Al8Fe4Sc (I4/mmm, #139), nickel on the iron site, 1 in 8
functional: PBEsol
lattice constant a: 8.509 Å
lattice constant c: 4.955 Å
mean distance from the doped site to its 10 nearest neighbours: 2.524 Å
change in volume per atom: -0.162 %

Ga3Al2Sb5 (C2)
functional: r2SCAN
lattice constant a: 13.75 Å
lattice constant b: 6.152 Å
lattice constant c: 9.722 Å

AlGa2N2P (P3m1, #156), iron on the gallium site (next to 4 N), 1 in 8
functional: PBEsol
lattice constant a: 3.331 Å
lattice constant c: 8.508 Å
mean distance from the doped site to its 4 nearest neighbours: 2.034 Å
change in volume per atom: -0.862 %

Cd4OF6 (P42/nmc, #137)
functional: HSE06
lattice constant a: 7.540 Å
lattice constant c: 5.443 Å
experiment: a = 7.499, c = 5.406 Å (293 K, diffraction)

Ru7Hf4Si6 (Im-3m, #229)
functional: r2SCAN
lattice constant a: 7.986 Å

Sn3Pt2Y2 (P-1, #2)
functional: r2SCAN
lattice constant a: 4.247 Å
lattice constant b: 5.754 Å
lattice constant c: 7.443 Å
density: 9.753 g/cm³
mean distance to the nearest neighbour: 2.822 Å
mean distance from Sn to its 6 nearest neighbours: 2.943 Å

In6Ni (P4/mmm, #123)
functional: r2SCAN
lattice constant a: 4.446 Å
lattice constant c: 8.268 Å

Rh5Y4Mg (P4/mmm, #123)
functional: r2SCAN
lattice constant a: 3.380 Å
lattice constant c: 16.55 Å

CdCu2GeS2Te2 (C2, #5)
functional: r2SCAN
lattice constant a: 12.50 Å
lattice constant b: 5.834 Å
lattice constant c: 5.841 Å

calcite CaCO3 (R-3c), Si substituting for C, 1 in 8
functional: HSE06
lattice constant a: 5.057 Å
lattice constant c: 17.08 Å
mean distance from the doped site to its 3 nearest neighbours: 1.557 Å
change in volume per atom: 1.714 %

CuBaAs (P213, #198), lanthanum on the barium site, 1 in 16
functional: r2SCAN
lattice constant a: 6.694 Å
mean distance from the doped site to its 20 nearest neighbours: 3.763 Å
change in volume per atom: -0.374 %

SnGe4Si9 (R3m, #160)
functional: r2SCAN
lattice constant a: 3.942 Å
lattice constant c: 67.87 Å

GaMn4CuSe8 (I-4m2, #119), germanium on the manganese site, 1 in 8
functional: PBEsol
lattice constant a: 7.364 Å
lattice constant c: 10.40 Å
mean distance from the doped site to its 6 nearest neighbours: 2.620 Å
change in volume per atom: 1.191 %

ScGeSb3Te7 (P3m1, #156)
functional: r2SCAN+rVV10
lattice constant a: 4.237 Å
lattice constant c: 24.08 Å

RuAl2 (I4/mmm), Pd substituting for Al, 25% Pd
functional: r2SCAN
lattice constant a: 2.994 Å
lattice constant c: 9.372 Å
mean distance from the doped site to its 14 nearest neighbours: 2.835 Å
change in volume per atom: 2.173 %

LaPt4Pd (P-6m2)
functional: r2SCAN
lattice constant a: 5.402 Å
lattice constant c: 4.409 Å

Nb4B2SnAs (P-6m2), Ta substituting for Nb (site 1 of 2), 1 in 16
functional: r2SCAN
lattice constant a: 3.347 Å
lattice constant c: 12.92 Å
mean distance from the doped site to its 3 nearest neighbours: 2.282 Å
change in volume per atom: -0.070 %

BeO (P42/mnm), Se substituting for O, 1 in 16
functional: HSE06
lattice constant a: 4.710 Å
lattice constant c: 2.746 Å
mean distance from the doped site to its 4 nearest neighbours: 2.025 Å
change in volume per atom: 7.601 %

Ta4N5 (I4/m, #87), antimony on the tantalum site, 1 in 16
functional: r2SCAN
lattice constant a: 6.914 Å
lattice constant c: 4.275 Å
mean distance from the doped site to its 6 nearest neighbours: 2.179 Å
change in volume per atom: 1.680 %

Tl2GeF6 (Fm-3m, #225), chlorine on the fluorine site, 1 in 24
functional: r2SCAN
lattice constant a: 8.568 Å
mean distance from the doped site to its nearest neighbour: 2.278 Å
change in volume per atom: 2.476 %

InGa3As2Sb2 (Cm), Sn substituting for As (next to 3 Ga and 1 In), 25% Sn
functional: r2SCAN
lattice constant a: 14.29 Å
lattice constant b: 4.302 Å
lattice constant c: 7.380 Å
mean distance from the doped site to its 4 nearest neighbours: 2.662 Å
change in volume per atom: 2.740 %

InCuS2 (Pnma, #62)
functional: HSE06
lattice constant a: 12.90 Å
lattice constant b: 3.839 Å
lattice constant c: 6.323 Å
density: 5.143 g/cm³
mean distance to the nearest neighbour: 2.319 Å
shortest distance between two atoms: 2.217 Å
experiment: InCuS2 (roquesite, I-42d): density 4.8 g/cm³

V2Ti2Ta3C7 (R-3m, #166), fluorine on the carbon site (next to 6 Ta), 14.3% F
functional: r2SCAN
lattice constant a: 3.047 Å
lattice constant c: 55.95 Å
mean distance from the doped site to its 6 nearest neighbours: 2.502 Å
change in volume per atom: 4.620 %

RhPdBaGe2 (I-4m2, #119)
functional: r2SCAN
lattice constant a: 4.129 Å
lattice constant c: 12.93 Å